{"formula": "MgH2", "sg": "Fm-3m", "xc": "rVV10", "cell volume per atom [Å^3/atom]": 8.9, "lab value": "MgH2 (P42/mnm): volume = 10.27 Å³/atom (diffraction)"}
{"formula": "PtPdSi₂", "sg": "No. 11", "xc": "PET-OMAD-S (machine-learned potential)", "cell volume per atom [Å^3/atom]": 14.7}
{"formula": "Ti₆PtIn", "sg": "No. 200", "xc": "HSE06", "cell volume per atom [Å^3/atom]": 16.7}
{"formula": "TiRuRhTl", "sg": "F-43m", "xc": "HSE06", "cell volume per atom [Å^3/atom]": 15.6}